RuCoPdNi in Pmmm, -1.5% (001) biaxial strain by PBEsol -> density of electronic states g(E) within roughly 0.2 eV on either side of the Fermi level 1.423 states/eV per atom, spin polarization P close to the Fermi level -10.28 %, largest on-site spin moment 1.804 μB
CaZn2Sb2 in P-3m1, at 1.5 GPa by r2SCAN -> volume change -2.800 %
ordered AlTe0.5Se0.5 in Cm by optB88-vdW -> mh* (harmonic average over directions) 0.398 mₑ
ZnHg4S5 in I-4m2 by Stillinger-Weber (force field) -> bulk elastic modulus 72 GPa
Al3PAs2 in P3m1 by PBE -> average electron effective mass 0.34 mₑ
Ge3C5 in P-43m by PBE+D3(BJ) (remark: doubtful: it includes the strain energy of another functional's geometry) -> enthalpy of formation 0.65 eV/atom
cubic BaTiO3 in Pm-3m by GW (G0W0@PBEsol) -> computed energy gap 3.12 eV [experimental value: band gap = 3.41 eV (thermal gap from high-temperature equilibrium conductivity (above 600 C), conductivity minimum vs PO2)]
Rb in Im-3m, uniaxial strain ε = +1% along [001] by RPBE -> computed energy gap 0.00 eV [experimental value: unstrained Rb (Im-3m): band gap = 0 eV (a metal, no gap)]
Pd4Au3Ag in C2/m, -1.5% (100) biaxial strain by PBE -> density of electronic states g(E) within roughly 0.2 eV on either side of the Fermi level 0.615 states/eV per atom, mean in-plane normal stress in the tension-positive convention -2.739 GPa
MnReS4 in P-1, -2.25% uniaxial strain along [001], other dimensions held by PBE+D3(BJ) (remark: doubtful) -> mh* (harmonic average over directions) 1.387 mₑ
zinc-blende Sn0.5Ge0.5, P = 4.5 GPa by MACE-MPA-0 (machine-learned potential) -> average volume per atom 26.8 Å3/atom
NbW5 in Cmmm by PET-MAD-S 1.6 (machine-learned potential) -> minimum optical phonon frequency ω_min at the Γ point (imaginary modes negative) 57.82 cm⁻¹
CoVSe4 in Cmmm, P = 2.5 GPa by BLYP -> computed energy gap 0.00 eV
La2Zr2O7 in Cmc21 by PBEsol -> enthalpy of formation -3.55 eV/atom [experimental value: La2Zr2O7 (Fd-3m): formation enthalpy = -4102 kJ/mol (powder, 298 K, high-temperature oxide melt drop solution calorimetry)]
ZnTe in P6422, +2.25% biaxial strain in the (0001) plane by HSE06@PBE -> computed direct gap Eg,dir 0.839 eV [experimental value: unstrained ZnTe (zincblende, F-43m): band gap = 2.3 eV]
InP by GFN1-xTB (tight binding) -> average volume per atom 26.7 Å3/atom [experimental value: volume = 25.27 Å³/atom (diffraction)]
2H-MoTe2, +1% (0001) biaxial strain by rev-vdW-DF2 -> minimum optical phonon frequency ω_min at the Γ point (imaginary modes negative) 25.56 cm⁻¹
LuGaPAs in Pmm2, -0.8% (010) biaxial strain by r2SCAN -> computed energy gap 0.45 eV
CdZnSeTe in Pm, +1% (001) biaxial strain by PBE -> lattice constant a 7.202 angstrom, unit-cell edge length b 4.403 angstrom, lattice constant c 7.541 angstrom, theoretical density 5.338 g/cm^3, nearest-neighbor distance averaged over all atoms 2.606 angstrom, shortest Se–X distance (X in the first shell) 2.489 angstrom
Ni2VSi in Pmm2 by PBE -> theoretical density 6.990 g/cm^3, nearest-neighbor distance averaged over all atoms 2.446 angstrom, lattice constant a 2.602 angstrom, unit-cell edge length b 3.440 angstrom, lattice constant c 5.212 angstrom, V-site bond length averaged over the 10 nearest neighbours 2.563 angstrom
ordered GaP0.2As0.8 in R3m, +0.5% (0001) biaxial strain by PBE -> εzz (z normal to the (0001) plane) -0.208 %
CO2 in P3_121 by SevenNet-l3i5+D3(BJ) (machine-learned potential) -> average volume per atom 7.5 Å3/atom [experimental value: CO2 (Pa-3): volume = 14.82 Å³/atom (150 K, diffraction)]
Cd2Zn3SeTe4 in R3m, P = 1.5 GPa by PBEsol -> average volume per atom 28.4 Å3/atom
Zr2VRu3Si3 in Amm2, +4.5% uniaxial strain along [001] by PBEsol -> density of electronic states g(E) within roughly 0.2 eV on either side of the Fermi level 0.723 states/eV per atom, spin polarization P close to the Fermi level 2.08 %, E_strained − E_unstrained 20.71 meV/atom, uniaxial stress σ (positive in tension) 9.750 GPa